Simulation summary

We ran PET-OMAD-S+D3(BJ) (machine-learned potential) on HgNa4Sb2 [R-3m] and found that its lowest optical phonon at the zone centre (negative if imaginary) is 19.40 cm⁻¹, its mean lattice thermal conductivity at 300 K is 0.721 W/(m K), its lattice thermal conductivity across the c axis at 300 K is 0.830 W/(m K), its lattice thermal conductivity along the c axis at 300 K is 0.504 W/(m K) and its mean lattice thermal conductivity at 300 K with a single isotope of each element is 0.722 W/(m K).

We ran LDA on Au4CaPd [F-43m] and found that its density of states within about 0.2 eV of the Fermi level is 0.213 states/eV per atom.

When AsBe2P3Sn2 [C2] (+2.4% biaxial strain parallel to (001), zero out-of-plane strain) is calculated with mBJ, the computed smallest direct gap is 1.608 eV.

We ran rSCAN on InNaS2 [P3m1] (remark: doubtful: it includes the strain energy of another functional's geometry) and found that its formation energy is -1.04 eV per atom.

We ran PET-OMat-S (machine-learned potential) on MnV2 [I4/mmm] (-1.5% biaxial strain parallel to (110), zero out-of-plane strain) (remark: without LO-TO splitting) and found that its highest zone-center phonon is 375 cm⁻¹.

We ran PET-MAD-S 1.6 (machine-learned potential) on zinc blende indium phosphide [F-43m] (uniaxial [110] strain of +1.6%) and found that its energy relative to the unstrained cell is 1.394 meV/atom and its uniaxial stress, positive in tension is 1.185 GPa.

When As4Be2SiSn [I-4] (+0.8% biaxial strain parallel to (110)) is calculated with HISS, the computed band gap is 1.60 eV.

We ran PET-MAD-S 1.6 (machine-learned potential) on half-Heusler AlGeLi and found that its volume is 17.7 Å³ per atom. As measured, it has a volume of 17.81 Å³/atom (293 K, diffraction).